Simulation summary

Formula  Symmetry  System  Method  Theoretical band gap [eV]  measured
Ga<sub>3</sub>FeCs<sub>4</sub>S<sub>8</sub>  P1  -  HSE  3.0  -
HfTeO<sub>5</sub>  C2/c  start: r²SCAN  GW (G₀W₀@r2SCAN)  4.6  -
GeO  P212121  -  G0W0 with spin-orbit coupling  1.8  -
GaZnPS  R3m  -  HSEsol  2.7  -
PbSb2O6-type CaSb2O6  P-31m  -  DD-r2SCANH with spin-orbit coupling  6.3  band gap 5.0 eV (powder, optical)
TiZr<sub>3</sub>O<sub>8</sub>  Fmm2  -  HSE  5.2  -
brizziite (sodium antimonate)  -  -  DD-RSH-CAM with spin-orbit coupling  6.8  band gap 3.6 eV (ilmenite)
C40 tantalum digermanide  -  -  r²SCAN  0.0  band gap 0 eV (C40, a metal, no gap)